Calculated properties

formula & space group & system & experimental value & theory & remark & result \\
\hline
ordered Mg0.25Zn0.75O & Cm & +0.5% strain applied along the [001] axis & - & rigid-ion Morse (force field) & - & strain-induced change in total energy 0.090 meV atom⁻¹; uniaxial tensile stress (negative in compression) 0.491 GPa \\
TiWO5 & Amm2 & biaxially strained by -0.75% in the (100) plane & - & MACE-MPA-0 (machine-learned potential) & - & strain-induced change in total energy 2.078 meV atom⁻¹; average in-plane stress (σ_xx + σ_yy)/2 (tensile > 0) -3.324 GPa \\
BaCaTiSnO6 & I-4 & lattice parameters set to SrCaTiSnO6 values & - & revPBE & - & conduction-band effective mass 0.73 m0 \\
SiGe & Cm & -2% biaxial strain in the (010) plane & - & Tersoff (force field) & - & strain-induced change in total energy 10.44 meV atom⁻¹; average in-plane stress (σ_xx + σ_yy)/2 (tensile > 0) -4.058 GPa \\
α-Sn & Fd-3m & - & Sn (alpha (diamond cubic), Fd-3m): highest zone-centre phonon 196.7 cm⁻¹ (film, 300 K, Raman mapping) & r2SCAN & without LO-TO splitting & highest-frequency Γ mode without LO–TO splitting 189 cm⁻¹ \\
HfPtS4 & P2/m & biaxially strained by +1.6% in the (001) plane & - & optB88-vdW & - & reciprocal of the direction-averaged inverse hole effective mass 0.588 m0; strain-induced change in total energy 3.435 meV atom⁻¹; average in-plane stress (σ_xx + σ_yy)/2 (tensile > 0) 1.633 GPa \\
SnS & - & sheet & - & rev-vdW-DF2 & - & VBM depth below vacuum 4.76 eV \\
zinc zirconate & R3c & - & - & PBE & doubtful & reciprocal of the direction-averaged inverse hole effective mass 2.832 m0 \\
CaNi2Cr2O8 & P1 & - & - & PBE+U & - & formation energy per atom -1.83 eV atom⁻¹ \\
ordered Si2.5Ge0.5C2 & P3m1 & under 4 GPa pressure & - & PBEsol & - & a-axis length 3.020 angstrom; c-axis lattice parameter 15.04 angstrom; density 3.648 g/cm³; nearest-neighbor distance averaged over all atoms 1.922 angstrom; shortest C–neighbor distance in the first coordination shell 1.855 angstrom; first-shell C bond distance (max.) 1.889 angstrom \\
Ni2SiAl & P4/mmm & - & - & PBE & - & D(E) averaged from about 0.2 eV below to about 0.2 eV above E_F 0.274 states/eV per atom; mean carrier speed at the Fermi energy 7.773 10⁵ m/s \\
1T-stannic selenide & P-3m1 & biaxially strained by +2.4% in the (0001) plane & unstrained SnSe2 (P-3m1): band gap 1.2 eV (300 K, optical absorption) & PBE0 & doubtful: the step to a band edge, which was taken from another method's bands, may not hold here & calculated energy gap 1.34 eV \\
CeAgCuGe2 & I-4m2 & (001) biaxial strain, ε_∥ = +1%, ε_⊥ = 0 & - & PBEsol & doubtful & D(E) averaged from about 0.2 eV below to about 0.2 eV above E_F 1.432 states/eV per atom; electron spin polarization in an energy window around E_F 77.03 % \\
CuCd4As3 & P-6m2 & - & - & SCAN & - & D(E) averaged from about 0.2 eV below to about 0.2 eV above E_F 0.296 states/eV per atom \\
SnGe & P3m1 & +2.4% biaxial strain in the (0001) plane & - & r2SCAN & - & D(E) averaged from about 0.2 eV below to about 0.2 eV above E_F 0.081 states/eV per atom \\
TiCrN2 & P3m1 & - & - & PET-OMat-S (machine-learned potential) & - & bulk elastic modulus 182 GPa \\
tetragonal zirconium(IV) oxide & - & (110) biaxial strain, ε_∥ = +1.5%, ε_⊥ = 0 & - & PBEsol & - & strain-induced change in total energy 6.351 meV atom⁻¹; average in-plane stress (σ_xx + σ_yy)/2 (tensile > 0) 6.141 GPa \\
ordered Sn0.25Ge0.75 & P63mc & -3% strain applied along the [0001] axis & - & PBE & - & volume 26.4 Å³ per atom \\
RuWO5 & P4/nmm & - & - & vdW-DF-C09 & - & net magnetic moment μ 0.01 μB per atom \\
H2CoSeO5 & C2/c & biaxially strained by -1% in the (001) plane & - & PBE & - & maximum site-projected spin moment 2.597 μ_B; strain-induced change in total energy 1.064 meV atom⁻¹; average in-plane stress (σ_xx + σ_yy)/2 (tensile > 0) -1.208 GPa \\
AgGaSeTe & Fmmm & - & - & PBEsol & - & volume 23.0 Å³ per atom \\
ordered SnMoS0.5Se3.5 & P3m1 & biaxially strained by -0.8% in the (11-20) plane & - & rev-vdW-DF2 & - & ε_zz (z normal to the (11-20) plane) 0.435 % \\
ordered PbS0.5Se0.5 & R-3m & biaxially strained by +0.5% in the (0001) plane & - & PET-MAD-S 1.6 (machine-learned potential) & - & volume 28.3 Å³ per atom \\
Cs2AuInBr6 & I4/mmm & - & - & PBE & doubtful & conduction-band effective mass 1.01 m0 \\